DFT results

1. Nb<sub>4</sub>W<sub>3</sub> (R-3m), (0001) slab, thickness t = 13.0 Å: HSE calculated band gap 0.00 eV
2. OS<sub>2</sub>Sr (Aea2): MS1 (remark: doubtful) hole mass (harmonic mean over directions) 1.169 m_e
3. B1 CdSe: GGA-PBEsol density of states within about 0.4 eV of the Fermi level 0.333 states/eV per atom
4. HfTi2SiO8 (P2), neutral Ti vacancy (site 1 of 2), 24-atom cell: DD-r2SCANH calculated gap between filled and empty levels 1.840 eV, net spin moment of the cell 4 μB, largest spin moment on one atom 0.737 μB
5. Mg5In2Ga (C2/m), neutral Mg interstitial, 32-atom cell, from the pure elements: r²SCAN defect formation energy 0.87 eV
6. BaRuIrGe2 (I-4m2), (100) surface, 4.3 Å film: vdW-DF2 (remark: doubtful: it includes the strain energy of another functional's geometry) surface energy 1.10 J/m²
7. AuSbYb (P6<sub>3</sub>mc): SevenNet-l3i5 (machine-learned potential) volume 24.5 Å³ per atom [lab value: volume 23.99 Å³/atom (diffraction)]
8. Al<sub>5</sub>Co<sub>4</sub>Ru, film, in (101) orientation,, ≈11-Å-thick layer, film plane {510} in the underlying cubic frame, outermost Al exchanged for Ti: GGA-PBEsol work function 4.02 eV
9. BaPbOsO6 (P312), neutral O interstitial, 27-atom cell, from the pure elements: LDA (remark: doubtful: it includes the strain energy of another functional's geometry) defect formation energy -0.08 eV
10. Co<sub>2</sub>Ge<sub>8</sub>NiPd (C2): r²SCAN volume 15.0 Å³ per atom
11. Co<sub>2</sub>Fe<sub>9</sub>Pt (P4/mmm), neutral Co monovacancy (VCo), relative to the pure elements, supercell of 24 atoms: HSE (remark: doubtful: it includes the strain energy of another functional's geometry) defect formation energy 2.55 eV
12. A15 AlV<sub>3</sub>, Ge-on-Al substitution (Ge<sub>Al</sub>), 25% Ge doping: LDA (VWN) density of states within about 0.4 eV of the Fermi level 1.473 states/eV per atom, net spin moment of the cell 0.001 μB, largest spin moment on one atom 0.000 μB
13. O<sub>2</sub>PbPd (Imma), neutral Pb-on-Pd antisite (PbPd), supercell size: 32 atoms: HSE (remark: doubtful: the average over energy may be far from the value at the Fermi level itself, and can even change the other way) density of states within about 0.4 eV of the Fermi level 0.004 states/eV per atom
14. ordered Ba<sub>0.5</sub>Ca<sub>0.5</sub>S (P6<sub>3</sub>/mmc), Y-on-Ca substitution (YCa), 1/8 substitution: HSE (remark: doubtful: the k-mesh, or the interpolation on it, may be too coarse) calculated widest gap near the Fermi level 2.810 eV
15. Sr2LaF8 (Immm), (001) surface, 6.1 Å film: r²SCAN surface energy 0.73 J/m²
16. Ir<sub>6</sub>RhV (P4/mmm), neutral Ir-on-vanadium antisite (Ir<sub>V</sub>), relative to the pure elements, supercell of 32 atoms: r²SCAN defect formation energy 2.17 eV